* Pt in R-3m: DFT (r2SCAN) volume 15.4 A^3/atom; vs observed: Pt (Fm-3m): volume = 15.08 Å³/atom (diffraction)
* YPd5Se (yttrium palladium selenide) in P4/mmm: DFT (r2SCAN) (remark: doubtful) n(589 nm) 2.855, k (589 nm) 2.980
* intermetallic Ta4Pd in Fmmm: DFT (PBEsol) volume 17.0 A^3/atom
* CO2 in Pbcn, at p = 0.5 GPa: HSE06+D3 (remark: doubtful) directional harmonic mean hole mass ⟨1/m_h*⟩⁻¹ 3.093 m_e
* BaZrTiO5 (barium zirconium titanium oxide) in C2/c: DFT (PBEsol) E_onset (α = 10 μm⁻¹) 4.149 eV, reflectance R at λ = 589 nm 14.55 %, n(589 nm) 2.234, k (589 nm) 0.000, n(193 nm) 2.324, k (193 nm) 1.333
* intermetallic Cu7Ag2 in P-31m: rSCAN density of states N(E) averaged over approximately E_F ± 0.2 eV 0.239 states/eV per atom
* intermetallic MnPd4In5 in P4/mmm: DFT (PBEsol) volume 17.1 A^3/atom
* Sr4In2Ag6Sn3Ge5 in Fmm2: PET-MAD-S 1.6 (machine-learned potential) softest optical mode frequency at q = 0 (negative if unstable) 10.45 cm-1
* Ge2SeTe in Pmn21, +1.2% biaxial strain in the (010) plane: rev-vdW-DF2 volume 26.5 A^3/atom
* SrSn2Te3 (strontium tin telluride) in P-3m1: HSE12 incompressibility 41 GPa
* β-WP2: DFT (r2SCAN) distance from phosphorus to the furthest atom in its first coordination sphere 2.152 angstrom
* Ca2ScAgS4 (calcium scandium silver sulfide) in P2/m, under uniaxial strain of -1.2% in the [100] direction: DFT (r2SCAN) volume 21.0 A^3/atom
* TeI4 in I41/amd, -2.4% biaxial strain in the (001) plane: r2SCAN+D3(BJ) computed VBM–CBM gap 1.70 eV
* CsRb2PO4 in I-42m: HSE06+BSE binding energy of the lowest Q = 0 exciton 0.989 eV, refractive index at 589 nm including excitonic effects 1.661
* Pb3Hg3SeTe5 in Cm: DFT (PBEsol) volume 34.5 A^3/atom
* intermetallic HfNi4Hg in F-43m: SevenNet-l3i5 (machine-learned potential) softest optical mode frequency at q = 0 (negative if unstable) 86.82 cm-1